Calculated properties

Formula; Symmetry; Case; Functional; Remark; Result; experiment
CrFeAlSb; P21, #4; -; PBE; doubtful: the average over energy may be far from the value at the Fermi level itself, and can even change the other way; "density of states within about 0.2 eV of the Fermi level 0.567 states/eV per atom; spin polarisation near the Fermi level -34.02 %"; -
Sc2InN3; P-3m1, #164; +1% axial strain in the [0001] direction; r2SCAN+D3(BJ); -; hole mass (harmonic mean over directions) 0.420 m_e; -
GaAl2N3; P-3m1, #164; (10-10) biaxial strain, ε = +3.6%; GW (G0W0 from PBEsol); -; computed smallest direct gap 4.732 eV; GaAl2N3 (alloy, P63mc): band gap = 4.87 eV (film, optical transmittance and reflectance)
Ge4SSe3; Pm, #6; -; LDA; doubtful: it includes the strain energy of another functional's geometry; energy of formation -0.24 eV/atom; -
Mg2Cd2SeTe3; Fmm2, #42; +2.4% (001) biaxial strain, out-of-plane dimension fixed; HSE06@PBE; -; computed smallest direct gap 1.994 eV; -
CdSnS2; R3m; +1.5% uniaxial strain along [1-100]; LDA (VWN); -; hole mass (harmonic mean over directions) 0.410 m_e; -
2H-copper(I) gallium oxide; -; -; WC; -; lowest optical phonon at the zone centre (negative if imaginary) 45.41 cm⁻¹; -
Pt3IrAl4; R3, #146; +2% uniaxial deformation along [0001], cell otherwise fixed; PET-MAD-S 1.6 (machine-learned potential); -; "energy relative to the unstrained cell 5.012 meV/atom; uniaxial stress, positive in tension 5.395 GPa"; -
PbBi; P-6m2, #187; -; TPSS; doubtful: it includes the strain energy of another functional's geometry; energy relative to the C2/m structure -113.3 meV/atom; -
VWO5; I4mm, #107; -; PBEsol; -; energy of formation -2.15 eV/atom; -
Zn4S2SeTe; P3m1, #156; -; PET-OMat-S (machine-learned potential); -; bulk modulus 56 GPa; -
PbSc2ZrO6; P21/c, #14; -; PBEsol; doubtful; hole mass (harmonic mean over directions) 2.627 m_e; -